Simulation summary

r2SCAN+rVV10 gives Ta2Ni(110) [I4/mcm] deposited on ZnSnF6(01-12) [R-3] (remark: this method failed a lab check: work of separation) an ideal work of separation of 2.84 J m⁻².

r2SCAN with HSE06 band edges gives the Si(111)–Cd interface (remark: this method failed a lab check: a barrier's change between two contacts on one III–V crystal; this method failed a lab check: a barrier's change between two nitrides or other such compounds on Si or Ge) an n-type Schottky barrier height of 0.826 eV and a p-type Schottky barrier height of 0.293 eV. Experimentally, Cd on Si has a Schottky barrier for electrons of 0.78 eV (n-type Si, electrochemically deposited polycrystalline metal, I-V).

r²SCAN predicts that tetragonal Ba1 N2 Zr1 [#129] has a r2SCAN electronic dielectric constant of 6.80.

r²SCAN predicts that tetragonal Hf5 N4 [#87] has a G-modulus of 129 GPa and a Young's modulus E of 329 GPa.

r2SCAN+rVV10 gives R-3m Sb2Te3(0001) on Immm CsO(010) an ideal work of separation of 0.400 J m⁻², a shortest nearest-neighbour distance across the interface of 3.55 Å and a potential step due to the interface dipole of 1.80 eV.

r2SCAN+rVV10 predicts that Nb4AlC3(0001) [P6_3/mmc] deposited on GeTe(111) [Fm-3m] (remark: this method failed a lab check: work of separation) has an ideal work of separation of 2.53 J m⁻².

r²SCAN gives LiGeSe2 [P-1] a volume of 24 Å³/atom. In experiments on it, the volume is 23.17 Å³/atom (296 K, diffraction).

HSE06 with r2SCAN's spin-orbit shift predicts that monolayer SrFI stacked on monolayer MgPSe3 has a calculated band gap Eg of MgPSe3 of 3.04 eV and a calculated band gap Eg of SrFI of 5.42 eV.